{"formula": "stannite CZTSe", "case": "(001) plane strained biaxially by +0.8%", "xc": "PBEsol", "strain energy [meV per atom]": 0.543, "⟨σ∥⟩ (tension positive) [GPa]": 0.531}
{"formula": "cuprite cuprous oxide", "xc": "HSE06+D3(BJ)", "theoretical energy gap [eV]": 2.10, "measured": "band gap 2.06 eV (cuprite)"}
{"formula": "spinel MnNi₂O₄", "xc": "PBE", "remark": "not the ground state; doubtful: the cells may be in different spin or electronic states, so their differences needn't come from the stated change", "theoretical density [g/cm³]": 5.465, "mean nearest-neighbour distance [Å]": 1.949, "unit cell dimension a [Å]": 8.313, "average of the 4 shortest interatomic distances from the Mn site [Å]": 1.925}
{"formula": "Si₃C₅", "sg": "P-43m", "case": "(001) plane strained biaxially by -0.75%", "xc": "PBE", "mean atomic volume [Å³ per atom]": 9.2}
{"formula": "anatase hafnium oxide", "case": "(001) plane strained biaxially by -1%", "xc": "vdW-DF", "remark": "without LO-TO splitting", "maximum zone-center phonon frequency (no LO-TO splitting) [cm^-1]": 661, "measured": "unstrained HfO2 (monoclinic, P21/c): highest zone-centre phonon 774 cm⁻¹ (highest Raman-active mode, Raman spectroscopy)"}
{"formula": "ordered Al₂S₁.₅Se₁.₅", "sg": "P2/m", "case": "under uniaxial strain of -0.75% in the [100] direction", "xc": "MACE-MPA-0+D3(BJ) (machine-learned potential)", "strain energy [meV per atom]": 0.408, "uniaxial stress (tension positive) [GPa]": -0.891}
{"formula": "ordered W₀.₅Mo₀.₅S₀.₅Te₁.₅", "sg": "P3m1", "case": "+3.6% shear, axes [11-20] and [0001]", "xc": "rVV10", "theoretical minimum direct band gap [eV]": 0.661}
{"formula": "ScTaMnCo", "sg": "P4mm", "xc": "PET-OMat-S (machine-learned potential)", "heat of formation [eV per atom]": -0.23}
{"formula": "beta-germanium nitride", "sg": "P6₃/m", "case": "under uniaxial strain of +2% in the [0001] direction", "xc": "PET-MAD-S 1.6 (machine-learned potential)", "mean atomic volume [Å³ per atom]": 12.4}
{"formula": "α-silicon nitride", "xc": "HSE06", "theoretical minimum direct band gap [eV]": 6.194, "measured": "optical gap 5.6 eV (powder, diffuse reflectance edge)"}
{"formula": "RbFeHfF₇", "sg": "Cmcm", "xc": "PBE+U", "heat of formation [eV per atom]": -3.54}
{"formula": "MgSn5O6", "sg": "Cm", "xc": "vdW-DF", "orientationally averaged effective hole mass (harmonic average) [m0]": 0.913}
{"formula": "IrCuAl2", "sg": "P4mm", "xc": "r²SCAN", "D(E) averaged from about 0.2 eV below to about 0.2 eV above EF [states/eV per atom]": 0.384, "average vF [10⁵ m/s]": 4.403}
{"formula": "PbFCl", "sg": "P63/mmc", "case": "-0.5% uniaxial strain along [0001]", "xc": "PBE", "orientationally averaged effective hole mass (harmonic average) [m0]": 1.046, "strain energy [meV per atom]": 0.078, "uniaxial stress (tension positive) [GPa]": -0.155}
{"formula": "orthorhombic CrVO4", "sg": "Cmcm", "case": "-1.5% uniaxial strain along [001], other dimensions held", "xc": "PW91", "magnetic moment [Bohr magnetons per atom]": 0.50}
{"formula": "orthorhombic silicon diselenide", "xc": "r2SCAN+D3(BJ)", "mean atomic volume [Å³ per atom]": 28.0, "measured": "volume 28.25 Å³/atom (diffraction)"}
{"formula": "Mn₂PtNi₅", "sg": "Cmmm", "case": "under uniaxial strain of -1% in the [100] direction", "xc": "PBEsol", "mean atomic volume [Å³ per atom]": 11.4}
{"formula": "Heusler MnNi2Ge", "sg": "Fm-3m", "case": "at 5 GPa", "xc": "LDA", "magnetic moment [Bohr magnetons per atom]": 0.90}
{"formula": "lanthanum aluminate", "sg": "P3m1", "xc": "PBE", "heat of formation [eV per atom]": -2.77, "measured": "LaAlO3 (perovskite, R-3c): formation enthalpy -3.7345 eV/atom (298 K)"}
{"formula": "ordered Ge₀.₃₇₅Si₀.₆₂₅", "sg": "Pm", "case": "under uniaxial strain of -1.6% in the [100] direction", "xc": "PBE", "unit cell dimension a [Å]": 6.694, "unit-cell parameter b [Å]": 3.945, "unit cell dimension c [Å]": 12.99, "theoretical density [g/cm³]": 3.470, "mean nearest-neighbour distance [Å]": 2.386, "shortest Ge–neighbor distance in the first coordination shell [Å]": 2.383}
{"formula": "HfTiO4", "sg": "P-4m2", "xc": "PET-OMat-S (machine-learned potential)", "mean atomic volume [Å³ per atom]": 10.7}
{"formula": "rock-salt LaS", "sg": "Fm-3m", "xc": "PBE+SOC", "D(E) averaged from about 0.2 eV below to about 0.2 eV above EF [states/eV per atom]": 0.550, "average vF [10⁵ m/s]": 7.194}
{"formula": "MoReS2Te2", "sg": "P-6m2", "case": "at 4.5 GPa", "xc": "rev-vdW-DF2", "mean atomic volume [Å³ per atom]": 20.4}
{"formula": "HfSnO4", "sg": "I41/a", "case": "at 12 GPa", "xc": "optB86b-vdW", "theoretical energy gap [eV]": 3.50}